First-principles data

formula & symmetry & case & experimental value & method & remark & result \\
\hline
Ba2AcLaO4I2 & Cm & - & - & HSE03 & doubtful: it includes the strain energy of another functional's geometry & energy relative to the Amm2 order with 53% unlike pairs -5.465 meV/atom \\
InAl4P2As3 & Imm2, no. 44 & - & - & SCAN & - & hole mass (harmonic mean over directions) 0.379 m_e \\
C5H3ClN2O2 & P1, no. 1 & under 4 GPa & - & HSE06+D3 & - & calculated band gap 3.40 eV \\
In4PbGe3Te4 & Pm & +2.25% biaxial strain in the (001) plane & - & BEEF-vdW & - & calculated band gap 0.00 eV \\
WNi8 & I4/mmm & +1.2% uniaxial strain along [100] & - & MEAM (force field) & - & energy relative to the unstrained cell 1.225 meV/atom; uniaxial stress, positive in tension 2.817 GPa \\
FeCo3Si2 & C2/m, no. 12 & - & - & r2SCAN meta-GGA & doubtful: it includes the strain energy of another functional's geometry & energy of formation -0.36 eV/atom \\
LiGeBiSe3 & Pm & - & - & MS1 & doubtful: it includes the strain energy of another functional's geometry & energy relative to the P3m1 order with 33% unlike pairs 5.192 meV/atom \\
Cs2LiMnI6 & P-3m1, no. 164 & - & - & r2SCAN meta-GGA & - & density of states within about 0.2 eV of the Fermi level 0.291 states/eV per atom; spin polarisation near the Fermi level 99.37 %; largest spin moment on one atom 4.123 μB \\
AgCuSnTe3 & P21/m & - & - & SOGGA & - & volume 24.8 Å³/atom \\
ZnCdBi8 & P-1, no. 2 & - & - & DFT (PBEsol) & - & density 9.524 g/cm³; mean distance to the nearest neighbour 2.909 Å; lattice constant a 6.031 Å; lattice constant b 6.510 Å; lattice constant c 8.366 Å; mean distance from the Bi site to its first shell of neighbours 3.010 Å \\
CoNi2Ag3Al6 & Pm & - & - & MACE-MPA-0 (machine-learned potential) & without LO-TO splitting & top optical phonon 335 cm-1 \\
C12H8AgN5Te3 & C2, no. 5 & - & - & DD-r2SCANH & - & calculated band gap 1.66 eV \\
Hg4SnSe2Te3 & R-3m, no. 166 & - & - & r2SCAN meta-GGA & - & energy of formation -0.15 eV/atom \\
CaMg5As4 & P-3m1, no. 164 & +2% equibiaxial strain in (0001) & - & DFT (PBEsol) & - & hole mass (harmonic mean over directions) 0.176 m_e; energy relative to the unstrained cell 6.568 meV/atom; mean in-plane stress, positive in tension 2.334 GPa \\
Sn4CdTe5 & I4, no. 79 & - & - & HSE06 hybrid DFT & - & calculated band gap 0.00 eV \\
CaSbO3 & R-3 & +4.5% shear strain between [11-20] and [0001] & - & PBE0 & - & onset of strong absorption (10 per μm) 3.820 eV; reflectance at 589 nm 13.85 %; refractive index at 589 nm 2.186; extinction coefficient at 589 nm 0.000; refractive index at 193 nm 2.444; extinction coefficient at 193 nm 0.613 \\
Cu2SnTe3 & Imm2, no. 44 & under 3 GPa & - & HSE12s & - & volume 27.6 Å³/atom \\
Ru5Sn2Si & I4/mmm, no. 139 & - & - & r2SCAN meta-GGA & doubtful: it relaxed to a cell whose proportions differ from the given one's by over 8% & volume 15.0 Å³/atom \\
Te2SeSO8 & Cm, no. 8 & +0.5% [010] uniaxial strain & - & TASK & - & mean electron mass 0.57 m_e \\
PbSi4C3Ge2 & Imm2, no. 44 & - & - & r2SCAN+rVV10 & - & energy of formation 0.25 eV/atom \\
B6P5As & Cm, no. 8 & [001]–[010] shear strain: +2.25% & - & r2SCAN meta-GGA & - & mean electron mass 0.31 m_e \\
AgLi8 & I4/mmm, no. 139 & - & - & r2SCAN meta-GGA & doubtful & mean distance to the nearest neighbour 2.813 Å; lattice constant a 8.788 Å; lattice constant c 4.251 Å; mean distance from the Ag site to its 12 nearest neighbours 2.876 Å \\
carbon bisulfide & P4_2/mnm, no. 136 & under 1.5 GPa & - & DD-r2SCANH & - & calculated band gap 4.62 eV \\
In4AlP4Sb & Imm2, no. 44 & - & - & DFT-LDA & doubtful: the gap is so narrow that the bands may be inverted & hole mass (harmonic mean over directions) 0.079 m_e \\
AgAuAl2O4 & C2 & - & - & rev-vdW-DF2 & - & mean electron mass 0.66 m_e \\
UCu2Si2 & P4/nmm, no. 129 & - & UCu2Si2 (I4/mmm): saturation moment per atom 0.31 μB (single crystal, 4.2 K, magnetisation) & rVV10 & - & net moment 0.45 μB/atom \\
CaGa2Bi2 & P6_3/mmc, no. 194 & - & - & r2SCAN meta-GGA & - & density of states within about 0.2 eV of the Fermi level 0.037 states/eV per atom; shear modulus (Hill average) 25.75 GPa; Young's modulus (Hill average) 64.03 GPa; elastic constant C11 79.69 GPa; elastic constant C12 26.55 GPa; elastic constant C13 23.51 GPa \\
Ga4Al4Te3SeS4 & P3m1, no. 156 & - & - & DFT-LDA & doubtful & hole mass (harmonic mean over directions) 0.254 m_e \\
RbKC2O2 & Cmcm, no. 63 & -3% [010] uniaxial strain & - & r2SCAN meta-GGA & - & mean electron mass 0.64 m_e \\
GeBi2Se4 & R-3m, no. 166 & - & - & DFT-LDA & doubtful: it includes the strain energy of another functional's geometry & energy of formation -0.11 eV/atom \\
C10H10I2N2Pd & C2/m, no. 12 & - & - & mBEEF & - & calculated smallest direct gap 2.198 eV \\
LaAgSbF & P4/nmm, no. 129 & constrained to the LaAgAsF lattice & - & WC & - & density of states within about 0.2 eV of the Fermi level 0.050 states/eV per atom \\